First-principles data

- BaPdZnIn (R3m): HSE06 hybrid DFT DOS near EF (about ±0.2 eV) 0.468 states/eV per atom, avg. Fermi velocity vF 5.549 10⁵ m/s
- MgInSc2Ni (Cmcm): BLYP V/N 21 Å³ per atom
- Cs2SbOF5 (I4mm): SevenNet-l3i5 (machine-learned potential) B0 12 GPa
- MgTl2O2 (R-3m): r2SCAN+rVV10 formation energy -1.5 eV per atom
- Zr2N2Se (P63/mmc), +0.5% biaxial strain in the (0001) plane: HISS calculated bandgap 1.6 eV
- ordered Mg0.25Zn0.75O (P-43m): HSE06 hybrid DFT calculated bandgap 2.9 eV; vs experiment: Mg0.25Zn0.75O (alloy, P63mc): band gap = 3.83 eV (film, optical absorption)
- ordered Bi2Te0.5Se2.5 (Cm): GFN1-xTB (tight binding) B0 48 GPa
- BeLiVO4 (I-4), (100) biaxial strain, ε∥ = +2.25%, ε⊥ = 0: DFT (PBEsol) strain energy Es 4.876 meV/atom, mean in-plane stress σ∥ (positive = tensile) 3.026 GPa
- Mg2CdSc6In3 (C2/m): HSE06 hybrid DFT DOS near EF (about ±0.4 eV) 0.575 states/eV per atom
- ZrTiNb2Si2 (P4mm): r2SCAN-L formation energy -0.6 eV per atom
- PbMoF6 (R-3): HSE06 hybrid DFT V/N 21 Å³ per atom
- ordered In0.5Ga0.5N (P-4m2): N12 energy relative to the composition-weighted average of GaN and InN in their F-43m forms 50.53 meV/atom
- NaSr2NSe (P4/mmm): DFT (PBEsol) B0 47 GPa
- HfZrPtSe6 (P3m1): DFT-LDA V/N 22 Å³ per atom
- Si2Ge3C (Imm2), [010]–[100] shear strain: +1.5%: HSEsol strain energy Es 0.707 meV/atom, tangential stress 0.862 GPa
- Cu3Ir4Ga2 (P-3m1): MACE-MPA-0 (machine-learned potential) (remark: without LO-TO splitting) highest-frequency Γ mode without LO–TO splitting 204 cm^-1